Q: What does GGA-PBEsol give for ordered Ge0.3Si0.7 [Imm2] ((001) plane strained biaxially by -0.8%)?
A: The volume is 21 Å³ per atom.

Task: estimate the SevenNet-0+D3(BJ) (machine-learned potential) result for RbLiMn3O6 [C2].
Answer: volume 13 Å³ per atom

Task: estimate the PET-MAD-S 1.6 (machine-learned potential) result for ordered W0.5Mo0.5O3 [P4/n] ((001) plane strained biaxially by -1.2%).
Answer: volume 13 Å³ per atom

Q: What does GGA-PBE give for ordered PtGe0.5Si0.5 [P2_1/m]?
A: The volume is 16 Å³ per atom.

Task: estimate the DFT-LDA result for Sn2CGe [P3m1].
Answer: volume 21 Å³ per atom

Task: estimate the GGA-PBE result for normal spinel magnesium gallate ((001) plane strained biaxially by -3%).
Answer: volume 11 Å³ per atom

Q: What does SevenNet-l3i5+D3(BJ) (machine-learned potential) give for LaBiO3 [R3c] (under uniaxial strain of +1% in the [0001] direction)?
A: The volume is 17 Å³ per atom.

Q: What does SevenNet-0 (machine-learned potential) give for β-AlGaO3 [C2/m]?
A: The volume is 10 Å³ per atom.

Q: What does PET-OMat-S (machine-learned potential) give for SrMgF4 (strontium magnesium fluoride) [P4/mmm]?
A: The volume is 14 Å³ per atom.
As measured, SrMgF4 (P21) has a volume of 13.31 Å³/atom (298 K, diffraction).

Task: estimate the PET-MAD-S 1.6 (machine-learned potential) result for Ti2W3CN4 [P3m1] ((0001) plane strained biaxially by -1.5%).
Answer: volume 10 Å³ per atom

Q: What does SCAN give for α-germanium?
A: The volume is 23 Å³ per atom.
When it is measured, the volume is 22.63 Å³/atom (298 K, diffraction).

Task: estimate the GGA-PBEsol result for TiNbSiGe [Pmmm].
Answer: volume 15 Å³ per atom

Q: What does DFT-LDA give for PbSnSSe [P4/mmm]?
A: The volume is 25 Å³ per atom.

Q: What does r2SCAN meta-GGA give for NbAl [P4/mmm]?
A: The volume is 17 Å³ per atom.

Task: estimate the r2SCAN meta-GGA result for ordered Sn0.5Ge0.5 [R-3m] ((0001) plane strained biaxially by +1%).
Answer: volume 30 Å³ per atom

Task: estimate the GGA-PBEsol result for LiHTa2O6 [R3].
Answer: volume 11 Å³ per atom

Q: What does PET-OMat-S (machine-learned potential) give for ordered InP0.875Sb0.125 [Cm]?
A: The volume is 28 Å³ per atom.

Q: What does rev-vdW-DF2 give for ordered W0.25Mo0.75Te2 [Imm2] ((010) plane strained biaxially by +1%)?
A: The volume is 26 Å³ per atom.

Q: What does GGA-PBEsol give for HfNbTi2O8 [P422]?
A: The volume is 10 Å³ per atom.

Q: What does GGA-PBEsol give for Mo2GaC MAX phase [P6_3/mmc] (under uniaxial strain of -1.6% in the [1-100] direction)?
A: The volume is 13 Å³ per atom.

Q: What does GGA-PBEsol give for AgScS2 [R3m]?
A: The volume is 20 Å³ per atom.

Task: estimate the PET-OMAD-S+D3(BJ) (machine-learned potential) result for defect chalcopyrite ZnGa2S4 [I-4] (+1% biaxial strain in the (001) plane).
Answer: volume 20 Å³ per atom

Q: What does PET-OMat-S (machine-learned potential) give for ordered Ta1.5Nb0.5S5 [P4mm] (under 4 GPa)?
A: The volume is 32 Å³ per atom.

Task: estimate the GGA-PBEsol result for In5GaP6 [P31m].
Answer: volume 24 Å³ per atom